hexagonal Ti₆FeIn₂ (space group P6̄2m), Zr_Ti (13-fold site), substituted fraction x = 1/18
functional: PET-OMAD-S (machine-learned potential)
substitution energy: -0.02 eV

tetragonal CoPt₄Ni₄ (space group I4/mmm), (100) slab, slab thickness = 15.8 Å
functional: r²SCAN
mean distance to the nearest neighbour: 2.553 Å
distance between the film's outermost nuclei: 14.56 Å
shortest distance between two atoms: 2.368 Å

orthorhombic LaNiSnSi (space group Cmcm), (001) slab, slab thickness = 8.6 Å
functional: GGA-PBEsol
calculated band gap: 0.00 eV

Mg3La3PdAu2 (space group P31m), neutral La-on-Mg antisite, 54-atom cell
functional: r²SCAN
mean outward shift of the defect site's first shell of neighbours: 0.117 Å
largest shift of a host atom: 0.174 Å

tetragonal Y₃Te₂Se (space group I4/mmm)
functional: HSE
calculated band gap: 0.00 eV

hexagonal LaPt₂Ga (space group P6₃/mmc), (101̄0) slab, slab thickness = 15.2 Å
functional: HISS
work function: 3.64 eV

tetragonal Ti₃In (space group I4/mmm), (100) slab, slab thickness = 6.0 Å
functional: LDA
remark: doubtful: it includes the strain energy of another functional's geometry
surface energy: 2.04 J/m²

rhombohedral Sr₃Ca₅ (space group R3̄m), (112̄0) slab, slab thickness = 6.0 Å
functional: HSE
work function: 2.67 eV

3R-InSe, atomically thin sheet, 2 monolayers
functional: r2SCAN+D3(BJ)
cleavage energy: 0.25 J/m²

orthorhombic MnB₄ (space group Pnnm)
functional: r2SCAN+SOC
net moment: 0.14 μB per atom

cubic ZrNi₄Cu (space group F4̄3m), Zr_Cu⁰, 24-atom host supercell
functional: AM05
density of states within about 0.4 eV of the Fermi level: 0.692 states/eV per atom

trigonal HfOsAs (space group P31m), V_Hf⁰, 27-site supercell, all Δμ = 0 relative to the elemental phases
functional: GGA-PBEsol
defect formation energy: 1.74 eV

chalcopyrite CdSiAs₂
functional: r2SCAN+rVV10
calculated widest gap near the Fermi level: 1.065 eV
calculated gap between filled and empty levels: 1.065 eV
measured: band gap = 1.55 eV

cubic Sr₂TaRuO₆ (space group Fm3̄m), Bi_Ta, substituted fraction x = 1/4
functional: WC
remark: doubtful: it includes the strain energy of another functional's geometry
substitution energy: 9.84 eV

orthorhombic BaAg₂VS₄ (space group I222), (010) slab, slab thickness = 7.0 Å
functional: r²SCAN
net moment: 0.12 μB per atom

triclinic Ti₄Ta₃NbC₈ (space group P1̄), Si_C (site 4 of 4), substituted fraction x = 1/16
functional: r²SCAN
lattice constant a: 3.147 Å
lattice constant b: 5.453 Å
lattice constant c: 10.41 Å
mean distance from the doped site to its 6 nearest neighbours: 2.367 Å
change in volume per atom: 3.142 %

MgTiAuAg (space group F-43m), Cu substituting for Ag, 1 in 8
functional: HSE
substitution energy: -0.12 eV

tetragonal LaYBC₂ (space group I4mm), B_C⁰ (site 2 of 2), 25-atom host supercell
functional: r²SCAN
mean outward shift of the defect site's first shell of neighbours: 0.150 Å
largest shift of a host atom: 0.150 Å

orthorhombic Nb₅Ge (space group Cmmm)
functional: rev-vdW-DF2
calculated band gap: 0.00 eV

Mg2GeO4 (space group I41/amd), Mo substituting for Ge, 1 in 4
functional: TASK
net spin moment of the cell: 2.007 μB
largest spin moment on one atom: 1.713 μB

VCo8 (space group I4/mmm), neutral Co vacancy (next to 11 Co and 1 V), 27-atom cell
functional: GGA-PBEsol
remark: doubtful
density of states within about 0.4 eV of the Fermi level: 1.235 states/eV per atom
spin polarisation near the Fermi level: -49.82 %
net spin moment of the cell: 27.9 μB
largest spin moment on one atom: 1.496 μB

monoclinic Ca₂ZnNAs (space group P2₁/m)
functional: PET-OMAD-S+D3(BJ) (machine-learned potential)
volume: 18.2 Å³ per atom

hexagonal CaNi₃Al₂ (space group P6/mmm), Ba_Ca, substituted fraction x = 1/6
functional: PET-MAD-S 1.6 (machine-learned potential)
substitution energy: 1.18 eV

tetragonal MnFe₂PtNi₂ (space group P4mm), (110) slab, slab thickness = 5.6 Å
functional: N12
remark: not the ground state
density of states within about 0.2 eV of the Fermi level: 0.964 states/eV per atom
largest spin moment on one atom: 3.824 μB

Pd3CuGa2 (space group P4/mmm)
functional: PET-OMat-S (machine-learned potential)
energy of formation: -0.48 eV per atom

rhombohedral Ag₂PbSnCl₆ (space group R3), V_Ag⁰ (site 1 of 2), 30-atom host supercell
functional: r2SCAN+rVV10
net spin moment of the cell: 1 μB
largest spin moment on one atom: 0.272 μB

rhombohedral TaWS₄ (space group R3m), P_S (site 4 of 4), substituted fraction x = 1/16
functional: r2SCAN+SOC
remark: doubtful: it includes the strain energy of another functional's geometry
substitution energy: 2.14 eV

CrPtPd6 (space group P4/mmm), neutral Pt-on-Pd antisite (site 1 of 2), 32-atom cell, from the pure elements
functional: r²SCAN
defect formation energy: -0.17 eV

Y2Pt2Sn (space group P4/mbm), (100) surface, 7.6 Å film
functional: r²SCAN
density of states within about 0.2 eV of the Fermi level: 0.551 states/eV per atom

monoclinic Sr₂BiSbO₄BrCl (space group Pm)
functional: HSE
energy of mixing from Sr2Sb2O4BrCl and Sr2Bi2O4BrCl in the Pm structure: -1.114 meV/atom

zircon-type BiVO₄, Ga_Bi, substituted fraction x = 1/6
functional: HSE
lattice constant a: 7.378 Å
lattice constant c: 6.327 Å
change in volume per atom: 0.406 %

Co₂Pd₂Ni₅, slab model of the (100) surface, around 10 Å in thickness, indices relative to the ordered structure's axes, outermost Co exchanged for Mn
functional: HSE
work function: 3.67 eV